Calculated properties

Pb2MoWO8 in I-4, No. 82 / GGA-PBEsol / calculated VBM–CBM gap: 2.71 eV
δ3-MoN / HSE12s+SOC / calculated VBM–CBM gap: 0.00 eV; vs experiment: band gap = 0 eV (hexagonal, ordered, a metal, no gap)
triclinic Mg2V2O7, -3% biaxial strain in the (001) plane / M06-SX / calculated VBM–CBM gap: 5.44 eV
palmierite-type Sr3V2O8, +3% biaxial strain in the (0001) plane / HSE / calculated VBM–CBM gap: 5.32 eV; vs experiment: unstrained Sr3V2O8 (R-3m): band gap = 3.45 eV (powder, 295 K, UV-visible diffuse reflectance)